| compound | space group | system | method | calculated min. direct gap [eV] | experiment |
|---|---|---|---|---|---|
| tetragonal magnesium fluoride | - | -1% (001) biaxial strain | GW (G₀W₀@PBE) | 11.48 | unstrained MgF2 (P42/mnm): band gap 12.0 eV |
| anatase TiO2 | I41/amd | - | HSEsol | 3.953 | smallest direct gap 3.5 eV (anatase) |
| epsilon-indium monoselenide | No. 187 | - | r2SCAN+rVV10 | 0.704 | band gap 1.31 eV (4 K, near-band-edge photoluminescence peak) |
| In₃Al₂GaP₃As₃ | No. 8 | [001] axis strained uniaxially by -3% | HSE06@PBE | 1.753 | - |